| crystal | symmetry | case | experimental value | method | remark | result |
|---|---|---|---|---|---|---|
| AuSn2 | I4/mmm, tetragonal | (001)-plane biaxial strain: -1.2% | - | PBE | doubtful: the k-mesh, or the interpolation on it, may be too coarse | N(E) within ~0.2 eV of EF 0.350 states/eV per atom; Fermi-surface average of vF 9.498 10⁵ m/s |
| SiC | Pmm2, orthorhombic | ε_biax = +2.4% in the (010) plane, all other strains zero | - | SevenNet-0 (machine-learned potential) | - | E_strained − E_unstrained 12.03 meV per atom; half-trace of the in-plane stress tensor (compression negative) 7.285 GPa |
| LiAgCl2 | Pmn21 | - | - | r²SCAN | - | transverse wave speed cT in a polycrystalline solid 1.181 km/s; Debye temperature (elastic) 139.9 K |
| alpha-quartz GeO2 | - | - | highest zone-centre phonon 960 cm⁻¹ (Raman) | PBE | without LO-TO splitting | highest optical phonon frequency at Γ 882 1/cm |
| ZrNbN2 | P-3m1, trigonal | - | - | PBE | doubtful: it includes the strain energy of another functional's geometry | E − E(P3m1 ordering) 8.327 meV per atom |
| GeSi4C5 | I-4m2, tetragonal | (001)-plane biaxial strain: +0.8% | - | PBE | - | conduction-band effective mass 0.34 m_e |
| WZ GaAs | - | - | GaAs (cubic, F-43m): band gap 1.4 eV (298 K) | LDA | - | theoretical direct band gap 0.443 eV |
| TiTaGe2 | Pmm2, orthorhombic | (001)-plane biaxial strain: +2.4% | - | PBEsol | - | maximum distance from Ta to its first-shell neighbors 3.030 Å; ε⊥ (normal to the (001) plane) -2.559 % |
| FeTaSe4 | - | sheet, +1.2% uniaxial strain along a shortest lattice vector | - | PBE | without LO-TO splitting | highest optical phonon frequency at Γ 307 1/cm |
| Ge5Si9 | R3m | - | - | PBE | - | K0 78 GPa |
| Sr2ZrTiO6 | P4mm, tetragonal | - | - | LDA | doubtful: it includes the strain energy of another functional's geometry | total-energy difference E − E_Amm2 0.87 meV per atom |
| WMoO6 | P4cc | +2% biaxial strain in the (110) plane | - | HSE06@PBE | - | theoretical direct band gap 1.589 eV |